First-principles data

Within r²SCAN, a (001) film of TiGe2 (titanium digermanide) (slab thickness of about 11 Å) is found to have a WF of 4.1 eV.
A (111) film of Au (about 12 Å thick, with Ni for the outermost Au) was studied in GGA-PBE, where its WF equals 4.8 eV.
Within GGA-PBEsol, a (10-10) film of MnBi (about 11 Å thick) is found to have a WF of 4.3 eV.
Within GGA-PBEsol, the (001) surface of Ru2GeSi (P21) (14.3 Å film) is found to have a WF of 4.6 eV.
A (100)-oriented surface of orthorhombic Pb5S4Se (#71) (6.4-Å-thick slab) was studied in GGA-PBE, where its WF equals 4.3 eV.
Within r²SCAN, a (010)-oriented surface of monoclinic NbW2Mo2 (#8) (9.0-Å-thick slab) is found to have a WF of 4.6 eV.
A (110)-oriented surface of cubic Mg2ZnPd (#225) (4.6-Å-thick slab) was studied in r²SCAN, where its WF equals 3.7 eV.
Within RPBE, a (100)-oriented surface of monoclinic Nb2CN (#12) (6.7-Å-thick slab) is found to have a WF of 2.9 eV.
The V_Te^× defect (site 1 of 6) in a sheet of InSb3Te6 (20-atom supercell) was studied in GGA-PBEsol (remark: doubtful), where its WF equals 4.6 eV.
Within GGA-PBE, a (110)-oriented surface of orthorhombic Fe2CoNiB2 (#42) (7.2-Å-thick slab) is found to have a WF of 4.5 eV.
Within r²SCAN, a (101)-oriented surface of tetragonal Th2Al (#140) (11.2-Å-thick slab) is found to have a WF of 3.1 eV.
Within GGA-PBE, the (010) surface of Mo2C (Pbcn) (9.1 Å film) is found to have a WF of 4.1 eV. In the lab, Mo2C (phase not stated) shows a work function of 4.74 eV.
Within GGA-PBE, a (0001)-oriented surface of hcp zinc metal (9.9-Å-thick slab) is found to have a WF of 4.2 eV. Experiment gives it a work function of 4.4 eV (single crystal, (0001) face, photoemission).
Within GGA-PBE, a (100)-oriented surface of monoclinic NiCu6 (#12) (4.2-Å-thick slab) is found to have a WF of 4.7 eV.
A (110) film of FeCo (slab thickness of about 10 Å) was studied in GGA-PBEsol, where its WF equals 4.9 eV.
Within LDA, a (110)-oriented surface of tetragonal V2CN (#123) (8.3-Å-thick slab) is found to have a WF of 4.5 eV.
The (010) surface of Pt3NiSi4 (P21/m) (5.3 Å film) was studied in r²SCAN, where its WF equals 4.8 eV.
Within GGA-PBEsol, a (10-10)-oriented surface of hexagonal Ni6Ge2P (#189) (10.6-Å-thick slab) is found to have a WF of 4.9 eV.
Within GGA-PBEsol, a (010)-oriented surface of monoclinic Ti2SiGe (#11) (3.6-Å-thick slab) is found to have a WF of 4.2 eV.
Within LDA, the (0001) surface of Cs (P63/mmc) (13.2 Å film) is found to have a WF of 2.3 eV. When Cs (Im-3m) is measured, the work function is 1.92 eV (polycrystal, 300 K, photoelectric).
A (110)-oriented surface of tetragonal WCu (#123) (11.2-Å-thick slab) was studied in GGA-PBE, where its WF equals 4.4 eV.
A (001)-oriented surface of tetragonal TiRu2 (#141) (5.9-Å-thick slab) was studied in GGA-PBEsol, where its WF equals 4.8 eV.
The V_I^× defect in a sheet of YCI (24-atom supercell) was studied in r²SCAN (remark: doubtful), where its WF equals 4.0 eV.
Within GGA-PBE, a (010)-oriented surface of orthorhombic Ca2PtZn (#38) (8.4-Å-thick slab) is found to have a WF of 3.0 eV.